Simulation summary

According to HSEsol, orthorhombic HfNb2Mo3 (space group No. 65) has a computed bandgap energy of 0.00 eV.
At the PBEsol+D3 level, rhombohedral ordered Mg0.4Zn0.6S (space group No. 160) (+1.12% shear deformation between [1-100] and [11-20]) shows an energy relative to the unstrained structure of 0.207 meV/atom and a tangential stress of 0.290 GPa.
According to GGA-PBEsol, SrAgI3Br3 (space group P1) has a mean density of states in a window of roughly ±0.4 eV centred on EF of 0.346 states/eV per atom, a Hill shear modulus of 4.35 GPa, a VRH-averaged elastic modulus E of 11.44 GPa, a maximum zone-centre vibrational frequency of the computational cell of 182.8 cm-1, a νH of 0.315 and a polycrystalline longitudinal sound velocity of 1.948 km/s.
At the AM05 level, monoclinic AlInGaBAs4 (space group No. 6) shows a cell volume per atom of 21.9 A^3/atom.
At the r2SCAN+D3(BJ)-ATM level, beta-Ga2O3 (space group No. 12) (+1% biaxial strain parallel to (001)) shows a computed bandgap energy of 2.90 eV. In the lab, unstrained Ga2O3 (β, C2/m) shows a band gap of 5.0 eV.
According to DFT-LDA, trigonal SrZrAu2Zn2 (space group No. 164) has a computed bandgap energy of 0.00 eV.
At the rVV10 level, orthorhombic CuSiO3 (space group No. 51) (+1% equibiaxial strain in (001), other strain components zero) (remark: not the ground state) shows a maximum atom-resolved spin moment of 0.665 Bohr magnetons, an energy relative to the unstrained structure of 1.516 meV/atom and an average in-plane stress (σxx + σyy)/2 (tensile > 0) of 2.022 GPa.
According to DFT-LDA, rhombohedral Pt5Zn3 (space group No. 166) has a mean density of states in a window of roughly ±0.2 eV centred on EF of 0.437 states/eV per atom.
According to GGA-PBEsol, orthorhombic HgSnAsSb (space group No. 24) has a bulk modulus B of 49 GPa.
According to r2SCAN+SOC, tetragonal ZrIrIn5 (space group No. 123) has a cell volume per atom of 21.8 A^3/atom.
According to r2SCAN+rVV10, hexagonal WHf3Se8 (space group No. 187) has a lowest optical phonon frequency at Γ (imaginary shown as negative) of 11.42 cm-1.
At the SCAN level, rhombohedral BaTiO3 (space group R3m) (at 15 GPa) shows a computed direct gap Eg,dir of 2.423 eV. In the lab, BaTiO3 (tetragonal, P4mm) at ambient pressure shows a smallest direct gap of 3.05 eV (single crystal, 298 K, from k^2 extrapolation, optical absorption edge).
At the r²SCAN level, trigonal Mo3TiC2Sn2 (space group No. 156) (using the Nb3TiC2Sn2 cell parameters) shows an average nearest-neighbour interatomic distance of 2.359 angstrom and an average of the 3 shortest interatomic distances from the Mo site of 2.157 angstrom.
According to PET-MAD-S 1.6 (machine-learned potential), tetragonal B2NP (space group No. 122) (at 1.5 GPa) has a cell volume per atom of 8.6 A^3/atom.
At the r2SCAN+D3(BJ) level, Cd3SnSe4 (space group I-42m) shows a lowest optical phonon frequency at Γ (imaginary shown as negative) of 28.19 cm-1, an ε∞ (isotropic average) of 7.201 and a long-wavelength index of refraction (isotropic average) of 2.683.
At the GGA-PBEsol level, orthorhombic V3B4 (space group No. 71) (under uniaxial strain of -1% in the [100] direction) shows a cell volume per atom of 8.3 A^3/atom. In experiments on unstrained V3B4 (Immm), the volume is 8.62 Å³/atom (295 K, diffraction).
According to rVV10, tetragonal VF5 (space group No. 85) (at 6 GPa) has a lowest optical phonon frequency at Γ (imaginary shown as negative) of 119.2 cm-1.
According to DFT-LDA, tetragonal Ga2AlBSb4 (space group No. 111) has a Hill shear modulus of 38.24 GPa, a VRH-averaged elastic modulus E of 96.17 GPa, an elastic stiffness c11 of 105.2 GPa, an elastic stiffness c12 of 47.79 GPa, an elastic stiffness c13 of 47.65 GPa and an elastic stiffness c33 of 98.77 GPa.
According to SevenNet-0 (machine-learned potential), trigonal PdCd2 (space group No. 164) has a cell volume per atom of 19.4 A^3/atom.
According to PET-OMat-S+D3(BJ) (machine-learned potential), MgSiO3 post-perovskite (space group Cmcm) (+1% uniaxial strain along [010]) has an average lattice thermal conductivity at 300 K of 16.97 W/m-K and an isotopically pure lattice thermal conductivity κ_pure at 300 K, averaged over x, y and z of 17.25 W/m-K. In experiments on unstrained MgSiO3 (enstatite, Pbca), the thermal conductivity is 4.34 W/(m K) (293 K).
At the GGA-PBEsol level, hexagonal NbNi6Al (space group No. 187) (remark: doubtful) shows a resistivity ρ at 300 K of 42.7 μΩ·cm.
According to GGA-PBEsol, rhombohedral ScAl2Ga2N5 (space group No. 160) has a computed direct gap Eg,dir of 2.500 eV.
At the GFN1-xTB (tight binding) level, W7Cu (space group C2/m) shows a cell volume per atom of 16.8 A^3/atom.
According to GGA-PBEsol, monoclinic Pb3S2Se (space group No. 15) has a Hill shear modulus of 31.58 GPa, a VRH-averaged elastic modulus E of 80.06 GPa, a νH of 0.268, a polycrystalline longitudinal sound velocity of 3.538 km/s and a speed of sound (shear waves, polycrystal) of 1.993 km/s.
According to GGA-PBEsol, monoclinic ordered Na0.4K0.6Br (space group No. 12) has a lowest optical phonon frequency at Γ (imaginary shown as negative) of 42.59 cm-1, an ε∞ (isotropic average) of 2.749 and a long-wavelength index of refraction (isotropic average) of 1.658.
At the GGA-PBEsol level, tetragonal InGaAl2N4 (space group No. 111) (at 10 GPa) (remark: without LO-TO splitting) shows an ω_max(Γ) of 708 cm-1.
According to HSE, rhombohedral Zr2CO (space group No. 166) has a formation energy from the elements of -1.91 eV atom⁻¹.
At the MACE-MPA-0 (machine-learned potential) level, tetragonal Mg2HfZr7Zn2 (space group No. 107) shows a lowest optical phonon frequency at Γ (imaginary shown as negative) of 67.42 cm-1.
According to GGA-PBEsol, MgCdZnO3 (space group R3m) has a conduction-band effective mass of 0.17 m_0.
At the r²SCAN level, hexagonal LuIr (space group No. 194) (under uniaxial strain of +2.4% in the [0001] direction) shows a mean ε_trans of -1.267 %.
At the r²SCAN level, tetragonal CuAu2InSb2 (space group No. 115) shows a mass per unit volume of 9.915 g/cm3, an average nearest-neighbour interatomic distance of 2.793 angstrom, a unit cell dimension a of 4.568 angstrom, a c-axis length of 6.547 angstrom and an average of the 4 shortest interatomic distances from the Cu site of 2.756 angstrom.
At the HSE12 level, alpha-PbO2-type SnO2 (space group Pbcn) shows a computed bandgap energy of 3.67 eV. In the lab, SnO2 (Pbcn) shows a band gap of 3.74 eV (film, optical transmission).